Calculated properties

Crystal	Symmetry	measured	Functional	Remark	Result
Al2Ti3O5	C2/c	-	r2SCAN+U	-	maximum on-site magnetic moment 0.84 Bohr magnetons; magnetisation μ0M 0.00 T
Mn2SnGe	P21	-	DFT-r2SCAN	-	maximum on-site magnetic moment 3.65 Bohr magnetons; magnetisation μ0M 0.00 T; absolute value of the spin polarization at EF 0.00 %; energy of the lowest non-ferromagnetic order relative to the ferromagnetic state -67 meV per magnetic atom
Co2ClF3	C2/m	-	r2SCAN+U+rVV10	-	maximum on-site magnetic moment 2.65 Bohr magnetons; magnetisation μ0M 0.07 T; energy of the lowest non-ferromagnetic order relative to the ferromagnetic state -8 meV per magnetic atom
Li2V(PO4)F2	P2_1/c	-	r2SCAN+U	the magnetic order is undecided	maximum on-site magnetic moment 1.52 Bohr magnetons; magnetisation μ0M 0.21 T; energy of the lowest non-ferromagnetic order relative to the ferromagnetic state 0.0 meV per magnetic atom
Y3FeNi	C2/m	-	DFT-r2SCAN	-	maximum on-site magnetic moment 2.45 Bohr magnetons; energy of the lowest non-ferromagnetic order relative to the ferromagnetic state -9.9 meV per magnetic atom
Ti9N	Cmmm	-	DFT-r2SCAN	-	maximum on-site magnetic moment 0.42 Bohr magnetons; magnetisation μ0M 0.00 T; absolute value of the spin polarization at EF 0.00 %; energy of the lowest non-ferromagnetic order relative to the ferromagnetic state -6 meV per magnetic atom
NbVMnH	C2/m	-	DFT-PBEsol	the magnetic order is undecided	maximum on-site magnetic moment 1.41 Bohr magnetons; magnetisation μ0M 0.00 T; absolute value of the spin polarization at EF 0.00 %; energy of the lowest non-ferromagnetic order relative to the ferromagnetic state -2 meV per magnetic atom
CoNb3S6	P6_322	ordered moment = 1.96 μB (single crystal, for Co, single-crystal neutron diffraction)	r2SCAN+rVV10	-	maximum on-site magnetic moment 2.05 Bohr magnetons; magnetisation μ0M 0.00 T; absolute value of the spin polarization at EF 0.00 %; energy of the lowest non-ferromagnetic order relative to the ferromagnetic state -15 meV per magnetic atom